Computed values

When Gd1 N2 Nb1 S1 (space group P3m1, no. 156) is calculated with PBE, the volume is 15.3 Å^3/atom.

When Br1 O2 U1 (space group Cmcm, no. 63) is calculated with r²SCAN+rVV10, the volume is 20.7 Å^3/atom. Measurements on it find a volume of 20.63 Å³/atom (diffraction).

We ran r2SCAN on C1 Ca2 (space group Fm-3m, no. 225) and found that its volume is 20.4 Å^3/atom.

When Br5 Cs3 Mn1 (space group I4/mcm, no. 140) is calculated with r²SCAN+U+rVV10, the volume is 38.4 Å^3/atom. As measured, it has a volume of 39.83 Å³/atom (diffraction).

When Ba1 Ge4 K2 (space group R3m, no. 160) is calculated with r2SCAN, the volume is 33.1 Å^3/atom.

We ran r2SCAN on C12 F6 Ge1 Pb2 (space group P1, no. 1) and found that its volume is 12.5 Å^3/atom.

When Cs2 Na1 S4 V1 (space group Fddd, no. 70) is calculated with PBE, the volume is 35.5 Å^3/atom.

When F6 K1 Pd1 V1 (space group R3, no. 146) is calculated with r²SCAN+U, the volume is 15.1 Å^3/atom.

We ran r²SCAN+rVV10 on Na1 Nb2 S4 (space group P3m1, no. 156) and found that its volume is 19.2 Å^3/atom.

We ran r²SCAN+rVV10 on I1 K3 Na2 Se4 (space group R3m, no. 160) and found that its volume is 32.4 Å^3/atom.

When Y2Pd6B (space group Fm-3m) is calculated with r2SCAN, the volume is 16.2 Å^3/atom.

When Na2 Pb6 Rh9 Tl2 (space group P6/mmm, no. 191) is calculated with r2SCAN, the volume is 19.9 Å^3/atom.